DFT results

DFT-r2SCAN predicts that La2Y4Au4ZnAgIn6 (Imm2) has a computed band gap E_g of 0.00 eV. PBEsol+D3(BJ) gives BaLuO6I (P312) a computed band gap E_g of 2.16 eV. B1WC predicts that BaVAsO6 (P-31c) has a computed band gap E_g of 2.86 eV. PBEsol+D3 predicts that C20H10N2 (P-1) has a computed band gap E_g of 0.68 eV. Experimentally, unstrained Cu3AsS4 (Pmn21) has a band gap of 1.24 eV. MS-B86bl gives Cu3AsS4 (P-43m) (+2% uniaxial strain along [001]) a computed band gap E_g of 0.00 eV. DFT-HSE06 gives ZrFe5B2 (Immm) (no spin) a computed band gap E_g of 0.00 eV. When LiBi4Nb3O14 (C2/c) is measured, the band gap is 3.0 eV (UV-visible spectra). DFT-HSE06 predicts that LiBi4Nb3O14 (C2/c) has a computed band gap E_g of 4.10 eV. DFT-HSE06 predicts that Ag2GeS2Te (Imm2) (shear strain of +3% between the [001] and [100] directions) has a computed band gap E_g of 1.06 eV. rSCAN predicts that ordered Cd0.6Zn0.4Te0.8Se0.2 (Cm) has a computed band gap E_g of 1.08 eV. In the lab, SrHfO3 (cubic perovskite, Pm-3m) shows a band gap of 6.1 eV. WC predicts that SrHfO3 (P4mm) has a computed band gap E_g of 3.71 eV. DFT-HSE06 predicts that Sc2Mg3Ge (Pm) (lattice fixed to that of Sc2Pb3Ge) has a computed band gap E_g of 0.00 eV. DFT-r2SCAN gives TaMo3 (Immm) (uniaxial [001] strain of -1%) a computed band gap E_g of 0.00 eV. DFT-HSE06 gives VMoSiC3 (P3m1) a computed band gap E_g of 0.00 eV. DFT-HSE06 gives a nanosheet of In2O a computed band gap E_g of 0.00 eV. DFT-HSE06 gives ordered Mg0.2Cd0.8Te (R3m) a computed band gap E_g of 1.73 eV. B3LYP gives ScBiS3 (R3c) (biaxially strained by +1% in the (0001) plane) a computed band gap E_g of 2.91 eV. HSEsol gives Hf2NbGa2 (P4/mbm) (lattice fixed to that of Ta2NbGa2) a computed band gap E_g of 0.00 eV. Measurements on LuCoGa5 (P4/mmm) find a band gap of 0 eV (a metal, no gap). OFR2 gives LuCoGa5 (P4/mmm) a computed band gap E_g of 0.00 eV. Measurements on SnO (P4/nmm) find a band gap of 0.7 eV. DFT-HSE06 predicts that SnO (P63mc) has a computed band gap E_g of 1.74 eV. HSEsol gives CuScSe2 (P3m1) a computed band gap E_g of 1.51 eV. DFT-HSE06 predicts that Hf2FePtSb2 (I-42d) (biaxially strained by +2.4% in the (001) plane) has a computed band gap E_g of 1.46 eV. rSCAN gives GaVO4 (Cmcm) (uniaxial [100] strain of -0.75%) a computed band gap E_g of 3.59 eV. DFT-HSE06 gives KAlSiO4 (I-4) (biaxially strained by -1.5% in the (001) plane, cell otherwise fixed) a computed band gap E_g of 6.58 eV. rVV10 gives C12H36Cl12O6S6Tc3 (P-1) (P = 3 GPa) a computed band gap E_g of 1.09 eV.